formula, symmetry, system, functional, remark, result, measured
HfPdSi, #62, start: HSE06, G₀W₀@HSE06 with spin-orbit coupling, -, G₀W₀ margin of the topological class 1.29 eV; signed inversion gap at the G0W0 level (negative when bands are inverted) -1.29 eV; persistent inversion energy in the single-shot GW approximation -1.29 eV, -
Fe₃Pd₄Al₈, #139, -, r²SCAN, -, V/N 14.1 A^3/atom, -
CdI2-type CoBr₂, -, (0001)-oriented surface, r²SCAN+rVV10, -, surface energy 0.12 J m⁻², -
NaInSnO₄, #14, (010)-oriented surface, r²SCAN, -, surface energy 1.03 J m⁻², -
MoMn₂As₂, #12, -, r²SCAN+rVV10, -, theoretical density 7.49 g/cm3; cohesive energy 4.15 eV per atom; N(E_F) 0.42 per eV per atom, -
Ga₂O(CN₂)₂, #165, -, r²SCAN+rVV10, -, V/N 10.6 A^3/atom, -
FeScSb₂O₆, #14, -, r²SCAN+U+rVV10, -, theoretical density 5.25 g/cm3; energy above the convex hull of competing phases 34 meV atom⁻¹, -
ScOBr, R-3m, (0001) surface, r²SCAN+rVV10, -, IP 7.15 eV, -
HfCrSn₂, #139, -, r²SCAN, -, theoretical density 9.28 g/cm3; energy above the convex hull of competing phases 104 meV atom⁻¹; cohesive energy 4.19 eV per atom; N(E_F) 0.49 per eV per atom, -
InGaTiO₅, #62, -, r²SCAN, -, ΔH_f -2.38 eV per atom, -
Ti4CrMnInAl, R3m, (10-11) surface, r²SCAN, -, surface energy 2.00 J m⁻², -
fluorite-type PbO₂, -, -, r²SCAN+rVV10, -, V/N 12.4 A^3/atom, PbO2 (P42/mnm): volume 13.88 Å³/atom (diffraction)
La₄CoFeTi₂Ge₂N₆, #115, -, GGA-PBEsol, -, ΔH_f -1.29 eV per atom, -
Zn₃SnO, #221, -, r²SCAN+rVV10, -, theoretical density 7.12 g/cm3; energy above the convex hull of competing phases 497 meV atom⁻¹; cohesive energy 2.44 eV per atom; N(E_F) 0.33 per eV per atom, -
Ti3Mo, R-3m, -, r²SCAN, -, ΔH_f -0.01 eV per atom, -
Rb₃S₂F, #123, -, G₀W₀@HSE06, -, minimum direct G0W0 band gap (HSE06 starting point) 4.14 eV; excess of the smallest direct quasiparticle bandgap over the fundamental one in one-shot GW from HSE06 0.00 eV, -
Sb2SiSe7, P-1, -, r²SCAN+rVV10, -, V/N 31.4 A^3/atom, -
TlAgCd2Te3, P63/mmc, (10-11) surface, r²SCAN+rVV10, -, surface energy 0.29 J m⁻², -
BeV₄O₉, #85, -, r²SCAN+U, -, total magnetic moment per atom 0.00 μB per atom, -
NbWMn₆, #67, -, r²SCAN, -, site magnetic moment (max.) 3.90 Bohr magnetons; μ_0M_s 0.00 T; absolute spin polarisation at the Fermi level 0.00 %; E(lowest non-FM order) − E(FM) -244 meV per magnetic atom, -
ScTi2Mn, F-43m, -, r²SCAN, -, site magnetic moment (max.) 3.94 Bohr magnetons; μ_0M_s 0.03 T; absolute spin polarisation at the Fermi level 53 %; E(lowest non-FM order) − E(FM) -289 meV per magnetic atom, -
Ca₂NiRh₅B₂, #127, (311)-oriented surface, GGA-PBEsol, -, workfunction 3.57 eV, -
Au₂Al₃Si₅, #11, -, r²SCAN, -, total magnetic moment per atom 0.00 μB per atom, -
CuFeO(AsO₄), #62, -, r²SCAN+U, not an altermagnet, current spin polarization along the optimal direction 0.00 %; maximum altermagnetic spin splitting 0.00 eV; mean altermagnetic band splitting 0.000 eV, -
V₃Sn, #63, -, r²SCAN, the magnetic order is undecided, site magnetic moment (max.) 0.95 Bohr magnetons; μ_0M_s 0.00 T; absolute spin polarisation at the Fermi level 0.00 %, -
Zn₂SnSb₂Te, #156, -, r²SCAN+rVV10, -, ΔH_f -0.19 eV per atom, -
YRhWO₆, #19, -, r²SCAN, -, ΔH_f -2.36 eV per atom, -
Ca₃SnO₄, #14, -, r²SCAN, -, ΔH_f -2.70 eV per atom, -
Cr₂RuS₅, #15, -, r²SCAN+rVV10, the magnetic order is undecided, site magnetic moment (max.) 2.66 Bohr magnetons; μ_0M_s 0.11 T; E(lowest non-FM order) − E(FM) -4 meV per magnetic atom, -
Ti₂Pt₃Ag, #123, -, r²SCAN, -, V/N 15.8 A^3/atom, -
CsCl-type HfOs, -, -, HSE, -, calculated energy band gap 0.00 eV, -
Ti10NbW2MoN14, P1, -, r²SCAN, -, V/N 9.7 A^3/atom, -